DFT results

With hybrid DFT (HSE06), we obtain for calcium manganese oxide (CaMnO₂) (P4/mmm) (moments alternating up-down-up-down) a largest on-site spin moment of 3.422 Bohr magnetons.

With hybrid DFT (HSE06), we obtain for FePbTeO₆ (P3̄1c) a largest on-site spin moment of 1.943 Bohr magnetons.

Calculations on α-MnMoO4-type chromium vanadate (C2/m) with DFT (PBEsol) yield a largest on-site spin moment of 2.602 Bohr magnetons. In experiments on CrVO4 (Cmcm), the ordered moment is 2.1 μB (for Cr, 4.2 K).

Calculations on cesium indium chromium iodide (Cs₂InCrI₆) (Fm3̄m) with r2SCAN+SOC (remark: not the ground state) yield a largest on-site spin moment of 3.266 Bohr magnetons and a highest atom-resolved orbital moment mL in absolute value of 0.052 Bohr magnetons.

Calculations on MgV2O4 (I41/amd) (at 2.5 GPa) with DFT (PBEsol) yield a largest on-site spin moment of 1.532 Bohr magnetons. Experiment gives MgV2O4 (I41/amd) at ambient pressure an ordered moment of 0.7 μB (for V, neutron diffraction).

Calculations on magnesium manganese tungsten oxide (MgMnW₂O₈) (P2) (uud state) with DFT (PBEsol) yield a largest on-site spin moment of 3.857 Bohr magnetons and an energy relative to the ferromagnetically initialized state of -20.83 meV per Mn atom.

Calculations on barium ruthenium iron oxide (Ba₂RuFeO₆) (Fm3̄m) (uniaxially strained by -0.75% along [111]) with hybrid DFT (HSE06) yield a largest on-site spin moment of 4.170 Bohr magnetons.

With r2SCAN+rVV10, we obtain for LiFeBr₂I₂ (C2) a largest on-site spin moment of 3.809 Bohr magnetons.

Calculations on BaSrCaRuO₆ (F4̄3m) with HSE12s (remark: not the ground state) yield a largest on-site spin moment of 1.685 Bohr magnetons.

With rev-vdW-DF2, we obtain for manganese diselenide (MnSe₂) (P3̄m1) (uud state) a largest on-site spin moment of 2.718 Bohr magnetons, an energy relative to the ferromagnetically initialized state of 9.355 meV per Mn atom, a density of electronic states g(E) within roughly 0.4 eV on either side of the Fermi level of 0.626 states/eV per atom and a spin polarisation of the electronic states near the Fermi level of -14.10 %. In experiments on MnSe2 (cubic, Pa-3), the ordered moment is 5 μB (for Mn, 4.2 K).

Calculations on Fe₃As₂O₈ (P1̄) with r2SCAN+rVV10 yield a largest on-site spin moment of 3.492 Bohr magnetons.

Calculations on potassium barium iridium oxide (K₂BaIrO₄) (I4̄m2) (+1% (001) biaxial strain) with DFT (r2SCAN) yield a largest on-site spin moment of 1.671 Bohr magnetons, a strain-induced change in total energy of 1.768 meV atom⁻¹ and a ⟨σ∥⟩ (tension positive) of 1.813 GPa.

Calculations on CsVAs₂O₇ (C2) (+4.5% (010) biaxial strain) with vdW-DF-cx yield a largest on-site spin moment of 1.808 Bohr magnetons.

With hybrid DFT (HSE06), we obtain for RbLiIrCl6 (P312) a largest on-site spin moment of 0.676 Bohr magnetons.

With AK13, we obtain for C₁₂H₁₀CuN₁₂ (P1̄) a largest on-site spin moment of 0.660 Bohr magnetons.

With CAM-B3LYP, we obtain for VCrCl₄I₂ (C2/m) (remark: not the ground state) a largest on-site spin moment of 2.926 Bohr magnetons.

Calculations on Pb₃HfTiMnO₉ (P3m1) with hybrid DFT (HSE06) yield a largest on-site spin moment of 2.904 Bohr magnetons.

With DFT (PBEsol), we obtain for copper manganese gallium sulfide (CuMnGaS₃) (P1) (moments alternating up-down-up-down) a largest on-site spin moment of 4.112 Bohr magnetons and an energy relative to the ferromagnetically initialized state of -18.71 meV per Mn atom.

Calculations on YbFe2Ge2 (I4/mmm) (spins ferromagnetic) with DFT (r2SCAN) yield a largest on-site spin moment of 2.752 Bohr magnetons.

With AK13, we obtain for CsCrTe2 (R3m) a largest on-site spin moment of 3.495 Bohr magnetons, a spin-orbit-induced magnetic anisotropy energy (positive for an easy axis) of -0.106 meV atom⁻¹, a MAE per unit volume (positive for easy-axis anisotropy) of -0.545 MJ/m³ and a μ_orb of the most magnetic element of 0.021 Bohr magnetons.

With PBEsol0, we obtain for indium magnesium titanium chloride (InMgTiCl₆) (P312) a largest on-site spin moment of 0.890 Bohr magnetons.

Calculations on oxygen (O) (P4₁2₁2) (2 GPa) with rVV10 yield a largest on-site spin moment of 0.647 Bohr magnetons.

Calculations on chromium(II) diphosphate (Cr₂P₂O₇) (P2₁/c) with DFT (r2SCAN) yield a largest on-site spin moment of 3.740 Bohr magnetons.

Calculations on manganese tantalum selenide (MnTaSe₃) (P2₁/m) with HISS yield a largest on-site spin moment of 4.264 Bohr magnetons.